DFT results

crystal & symmetry & system & method & remark & result & expt. \\
\hline
Ir1 Pb1 & P6$_{3}$/mmc & - & DFT (r2SCAN) & - & modulus of elasticity in shear 52 GPa; elastic modulus (E) 139 GPa & - \\
Cr1 N2 Sc1 & R$\bar{3}$m & - & DFT-PBE & - & theoretical lowest direct bandgap 0.99 eV & - \\
B2 Co3 Pa1 & P6/mmm & - & DFT (r2SCAN) & - & volume 10.8 A^3/atom & - \\
Cr1 Li1 S2 & P$\bar{3}$m1 & - & DFT (r2SCAN) & - & modulus of elasticity in shear 45 GPa; elastic modulus (E) 110 GPa & - \\
yttrium diselenide & P2$_{1}$/c & - & DFT (r2SCAN) & - & formation energy -1.81 eV/atom & - \\
Ca1 Mg3 O5 V1 & R3m & - & DFT (r2SCAN) & - & volume 10.2 A^3/atom & - \\
Na3YBr6 & P21/c & - & r2SCAN+rVV10 & - & magnetization M 0.00 μ_B/atom & - \\
B2 Ti6 W1 & Cmmm & - & DFT (r2SCAN) & - & calculated density 6.43 g/cm3; formation energy with respect to competing phases 85 meV atom⁻¹; energy of cohesion 5.70 eV/atom; DOS(E$_{F}$) 1.06 per eV per atom & - \\
GdZn & Pm-3m & - & DFT-PBE & - & site magnetic moment (max.) 7.14 μ_B; saturation magnetization 1.86 T; Fermi-level spin polarization magnitude 15 %; energetic preference for ferromagnetism over the lowest-lying alternative ordering 29 meV per magnetic atom & net moment 3.68 μB/atom (at 5 K, from magnetisation curves, on a polycrystal) \\
Bi2WO6 & C2/m & - & hybrid DFT (HSE06) & - & theoretical lowest direct bandgap 3.39 eV & - \\
Mo2 O11 V2 & C2/m & - & r2SCAN+rVV10 & - & magnetization M 0.00 μ_B/atom & - \\
B2 Cr1 Ti1 & Pmc2$_{1}$ & - & DFT (r2SCAN) & - & formation energy -0.71 eV/atom & - \\
Cs3NiO2(O2)2 & P-1 & - & r2SCAN+U & - & volume 23.3 A^3/atom & - \\
Se & R-3 & - & DFT-PBE & - & formation energy 0.20 eV/atom & Se (P21/c): formation enthalpy 2.151 kJ/mol (0 K, evaluated calorimetry) \\
B2 O8 Ta1 W1 & I$\bar{4}$m2 & - & DFT (r2SCAN) & - & formation energy -2.59 eV/atom & - \\
Mn2 Sb2 Sr1 & I4$_{1}$md & - & DFT (r2SCAN) & - & volume 28.4 A^3/atom & - \\
Co1 Mo1 O6 Sr2 & R$\bar{3}$ & double counting: following, kelvin: 600 & PBEsol+DMFT at 600 K, paramagnetic & - & DMFT gap in the paramagnetic phase 1.5 eV; maximum persistent local moment μ$_{loc}$ (one Cartesian component, paramagnetic DMFT) 2.8 μ_B; largest equal-time local moment along one axis in DMFT 2.85 μ_B & - \\
Tc3 Th4 U3 & P6$_{3}$mc & - & DFT (r2SCAN) & the magnetic order is undecided & site magnetic moment (max.) 1.52 μ_B; saturation magnetization 0.00 T; Fermi-level spin polarization magnitude 0.0 %; energetic preference for ferromagnetism over the lowest-lying alternative ordering -1 meV per magnetic atom & - \\
Mg1 O8 V7 & C2/m & - & DFT (r2SCAN) & - & magnetization M 0.00 μ_B/atom & - \\
Eu2 F6 Mg1 & P$\bar{3}$m1 & - & DFT (r2SCAN) & - & magnetization M 1.56 μ_B/atom & - \\
CsNiO2 & Ima2 & - & r2SCAN+rVV10 & - & site magnetic moment (max.) 1.61 μ_B; saturation magnetization 0.00 T; energetic preference for ferromagnetism over the lowest-lying alternative ordering -335.3 meV per magnetic atom & - \\
K2Ca3Ge8 & R-3m & - & DFT (r2SCAN) & - & volume 32.7 A^3/atom & - \\
diyttrium trisulfide & Pnma & - & DFT (r2SCAN) & - & calculated density 4.20 g/cm3; formation energy with respect to competing phases 17 meV atom⁻¹; energy of cohesion 5.81 eV/atom & Y2S3 (P21/m): cohesive energy 5.91 eV per atom (heats of formation); Y2S3 (δ, P21/m): density 3.87 g/cm³ \\
Li2 O6 Te1 Zr1 & R3 & start: r²SCAN & G0W0 from r2SCAN & - & minimum direct band gap E$_{g}$ (G0W0 on r2SCAN) 5.99 eV; ΔE$_{g}$ (direct minus fundamental, G0W0 from r²SCAN) 0.36 eV & - \\
YNi2Ga2 & I4/mmm & - & DFT (r2SCAN) & - & theoretical E$_{gap}$ 0.00 eV & - \\
Li$_{4}$P$_{4}$O$_{8}$N$_{4}$H$_{4}$·4H$_{2}$O & P$\bar{1}$ & - & DFT (r2SCAN) & - & formation energy -1.49 eV/atom & - \\
Ge1 O6 Sr2 Tc1 & P4/mmm & - & DFT (r2SCAN) & - & formation energy -2.42 eV/atom & - \\
BaSiH2 & Pnma & - & DFT (r2SCAN) & - & volume 18.3 A^3/atom & - \\
As3 Cs1 F10 & Cm & - & DFT (r2SCAN) & - & formation energy -2.38 eV/atom & - \\
B2 Rh3 Y2 & Cmcm & no spin & DFT (r2SCAN) & - & formation energy -0.76 eV/atom & - \\
B6 Ni3 Pt6 Sr2 & P6/mmm & - & DFT (r2SCAN) & - & volume 14.2 A^3/atom & - \\
Bi1 Ga1 Mg2 Ni4 & P4/mmm & - & DFT (r2SCAN) & - & calculated density 8.32 g/cm3; energy of cohesion 3.51 eV/atom; DOS(E$_{F}$) 0.56 per eV per atom & - \\